Calculated properties

When vanadium substituting for Ta in L12 Co3Ta [Pm-3m] (1-in-8 replacement) is calculated with DFT-r2SCAN, the a-axis length is 3.586 Å, the average distance from the dopant site to its 12 nearest neighbors is 2.489 Å and the ΔV/V (per-atom volumes) is -1.186 %. We ran DFT-r2SCAN on Cs substituting for K (CsK) in tetragonal perovskite KNbO3 (1-in-8 replacement) and found that its a-axis length is 3.982 Å, its lattice parameter c is 4.186 Å, its average distance from the dopant site to its 12 nearest neighbors is 2.924 Å and its ΔV/V (per-atom volumes) is 2.227 %. When AlTa2W [P4/mmm] is calculated with DFT-r2SCAN, the a-axis length is 3.334 Å, the lattice parameter c is 6.035 Å, the ρ is 14.17 g/cm^3, the mean nearest-neighbour distance is 2.794 Å and the shortest interatomic distance is 2.789 Å. We ran DFT-r2SCAN on Si substituting for Sn (SiSn) in ilmenite CdO3Sn [R-3] (1-in-8 replacement) and found that its a-axis length is 5.406 Å, its lattice parameter c is 15.03 Å, its average distance from the dopant site to its 6 nearest neighbors is 1.832 Å and its ΔV/V (per-atom volumes) is -2.454 %. We ran DFT-PBEsol on CoPt2 [P-62m] and found that its a-axis length is 7.286 Å and its lattice parameter c is 2.692 Å. We ran DFT-r2SCAN on Li substituting for Cu in delafossite ScCuO2 [R-3m] (1 in 7) and found that its a-axis length is 3.212 Å, its lattice parameter c is 17.04 Å, its average distance from the dopant site to its 2 nearest neighbors is 1.821 Å and its ΔV/V (per-atom volumes) is -0.173 %. We ran DFT-PBEsol on an As substitutional (AsIn) in bct In (1-in-32 replacement) (remark: doubtful: the k-mesh, or the interpolation on it, may be too coarse) and found that its a-axis length is 3.189 Å and its lattice parameter c is 4.982 Å. When PbSSeSn [R-3m] is calculated with DFT-r2SCAN, the a-axis length is 4.240 Å, the lattice parameter c is 41.55 Å, the ρ is 6.730 g/cm^3, the mean nearest-neighbour distance is 2.973 Å and the shortest interatomic distance is 2.928 Å. When Hg4STe3 [P-4m2] is calculated with DFT-r2SCAN, the a-axis length is 4.556 Å and the lattice parameter c is 12.74 Å. We ran DFT-r2SCAN on P substituting for O (site 4 of 4) in CaCuW2O8 [P-1] (1 in 32) and found that its a-axis length is 4.903 Å, its unit cell dimension b is 5.754 Å, its lattice parameter c is 6.382 Å, its mean dopant–nearest-neighbour distance is 2.205 Å and its ΔV/V (per-atom volumes) is 4.374 %. When K2NaAg3C6N6 (P-31m) is measured, a = 7.051, c = 8.577 Å (diffraction). When K2NaAg3C6N6 [P-31m] is calculated with DFT-HSE06, the a-axis length is 7.215 Å and the lattice parameter c is 8.556 Å. We ran DFT-r2SCAN on Ba4LaO5 [I4] and found that its a-axis length is 8.620 Å and its lattice parameter c is 5.459 Å.